Simulation summary

Within r2SCAN meta-GGA, Ag8B3C (space group #221) is found to have an average volume per atom of 14.6 Å³/atom.
Within r2SCAN meta-GGA, InHg2AgS4 (space group #121) (+2% uniaxial strain along [001]) is found to have an average volume per atom of 25.4 Å³/atom.
Cu2HgO3 (space group R-3m) was studied in DFT (PBEsol), where its average volume per atom equals 11.3 Å³/atom.
Within HISS, BaSrGa2Al2 (space group P4mm) is found to have an average volume per atom of 26.5 Å³/atom.
Within optB88-vdW, In2GaAlP4 (space group P3m1) (at 6 GPa) is found to have an average volume per atom of 22.0 Å³/atom.
In6CdZn2W3 (space group #69) was studied in HSE12, where its average volume per atom equals 18.3 Å³/atom.
Cd4SSe3 (space group R3m) (-1% biaxial strain in the (0001) plane) was studied in DFT (PBEsol), where its average volume per atom equals 26.9 Å³/atom.
Within DFT (PBEsol), LiCsTe (space group #187) is found to have an average volume per atom of 36.0 Å³/atom.
Within r²SCAN+SOC, SnAl2ZnN4 (space group #121) is found to have an average volume per atom of 11.8 Å³/atom.
In4Se5S (space group Cm) (+2.4% uniaxial strain along [010]) was studied in rVV10, where its average volume per atom equals 26.8 Å³/atom.
Within r²SCAN+SOC, GaAgZr4 (space group #97) is found to have an average volume per atom of 20.8 Å³/atom.
Experiment gives unstrained Hf3N4 (I-43d) a volume of 10.75 Å³/atom (diffraction). Hf3N4 (hafnium(IV) nitride) (space group #12) (-1.5% biaxial strain in the (001) plane) was studied in DFT-LDA, where its average volume per atom equals 12.3 Å³/atom.
Within DFT (PBEsol), In2Ni3Se2 shandite (-2.25% biaxial strain in the (11-20) plane) is found to have an average volume per atom of 16.2 Å³/atom.
CaLi2Br4 (space group #12) was studied in DFT (PBEsol), where its average volume per atom equals 27.8 Å³/atom.
Measurements on ZrTe (P-6m2) find a volume of 23.63 Å³/atom (diffraction). Within DFT (PBEsol), ZrTe (zirconium monotelluride) (space group #225) is found to have an average volume per atom of 24.4 Å³/atom.
CuHf (space group #129) was studied in MACE-MPA-0 (machine-learned potential), where its average volume per atom equals 16.8 Å³/atom.
Au3Zr2Ag (space group #123) was studied in HSE06 hybrid DFT, where its average volume per atom equals 19.1 Å³/atom.
In the lab, NaKTe (Pnma) shows a volume of 33.78 Å³/atom (diffraction). NaKTe (space group F-43m) was studied in SevenNet-0 (machine-learned potential), where its average volume per atom equals 40.4 Å³/atom.
CaC2N2Se2 (space group #15) was studied in r²SCAN+D3(BJ), where its average volume per atom equals 18.4 Å³/atom.
InAgAu2Cu (space group #156) was studied in r²SCAN+rVV10, where its average volume per atom equals 18.4 Å³/atom.
Ag2Tl2Rb3CsTe4 (space group #6) was studied in r²SCAN+SOC, where its average volume per atom equals 39.0 Å³/atom.
Within rVV10, ZnN2F2 (space group C2/m) (at 1 GPa) is found to have an average volume per atom of 13.6 Å³/atom.
VCu2 (space group Immm) was studied in PET-OMat-S (machine-learned potential), where its average volume per atom equals 12.2 Å³/atom.
AlAg2BaS4 (space group #23) was studied in r2SCAN meta-GGA, where its average volume per atom equals 22.9 Å³/atom.
CuPd2Mg3 (space group #123) was studied in r2SCAN meta-GGA, where its average volume per atom equals 15.5 Å³/atom.
CaSn2Se3 (space group P-3m1) was studied in MS0, where its average volume per atom equals 27.4 Å³/atom.
Ag2MgSrBa2 (space group #139) was studied in DFT (PBEsol), where its average volume per atom equals 32.9 Å³/atom.
CuAu2PSe4 (space group #82) was studied in MACE-MPA-0 (machine-learned potential), where its average volume per atom equals 23.7 Å³/atom.
NiRu5 (space group #123) was studied in PET-OMat-S (machine-learned potential), where its average volume per atom equals 13.4 Å³/atom.
BaSF6 (space group #5) was studied in DFT (PBEsol), where its average volume per atom equals 16.1 Å³/atom.
Within r2SCAN meta-GGA, PdIn2F6 (space group Fm-3m) is found to have an average volume per atom of 17.3 Å³/atom.
Al2PSb (space group R3m) (at 1 GPa) was studied in DFT-LDA, where its average volume per atom equals 23.7 Å³/atom.